DFT results

compound & space group & system & method & remark & result & measured \\
\hline
Ba$_2$PtCuSb$_2$ & P-6m2, #187 & - & PBEsol & doubtful & resistivity at 300 K 52.6 μΩ cm & - \\
RbClF$_2$ & R-3m, #166 & at the lattice parameters of KClF$_2$ & r²SCAN & without LO-TO splitting & top optical phonon 481 cm⁻¹ & - \\
δ-Pd$_2$Al$_3$ & - & +2% equibiaxial strain in (11-20), other strain components zero & LDA (VWN) & - & density of states within about 0.2 eV of the Fermi level 0.242 states/eV per atom & - \\
rock salt MgSe & Fm-3m, #225 & uniaxial [111] strain of -2% & LDA & - & volume 19.9 Å³ per atom & - \\
Cd3BeN2O & P4/mmm & - & HSE06 & - & calculated band gap 0.00 eV & - \\
CrB-type NbB & - & - & PBEsol & - & volume 11.2 Å³ per atom & volume = 11.39 Å³/atom (diffraction) \\
KNa$_2$P & Pmmn, #59 & - & LDA & - & energy of formation -0.31 eV per atom & - \\
Hf2CuNi & Amm2 & on the lattice of Hf2PtNi & r²SCAN & - & density of states within about 0.2 eV of the Fermi level 0.934 states/eV per atom; mean Fermi velocity 2.433 10⁵ m/s; Drude plasma energy (mean over directions) 3.072 eV; resistivity times mean free path, ρλ (mean over directions) 14.44 10⁻¹⁶ Ω m² & - \\
Co$_4$Pt$_2$Ni$_2$Al$_3$Si & Fmm2, #42 & - & PET-OMat-S (machine-learned potential) & - & energy of formation -0.16 eV per atom & - \\
HfMo2O8 & P-3m1 & -3.6% biaxial strain in the (0001) plane & r2SCAN+D3(BJ) & - & calculated band gap 3.71 eV & - \\
Cu$_3$AgCl$_4$ & I-42m, #121 & - & PBEsol & without LO-TO splitting & top optical phonon 252 cm⁻¹ & - \\
Ga$_4$AsBi$_3$ & P-43m, #215 & - & SevenNet-0 (machine-learned potential) & - & energy of formation -0.04 eV per atom & - \\
Ag$_2$Pd$_2$Al$_3$ & Imm2, #44 & - & AM05 & doubtful: it includes the strain energy of another functional's geometry & energy of mixing from Ag4Al3 and Pd4Al3 in the Immm structure -27.60 meV/atom & - \\
La$_3$Ge & Pm-3m, #221 & - & HSE06 & doubtful & mean Fermi velocity 4.210 10⁵ m/s & - \\
CsNaMg$_2$Sb$_2$ & P4mm, #99 & - & PBEsol & - & volume 33.4 Å³ per atom & - \\
SnSe$_2$ & R-3m, #166 & - & BEEF-vdW & - & volume 30.2 Å³ per atom & SnSe2 (P-3m1): volume = 25.74 Å³/atom (diffraction) \\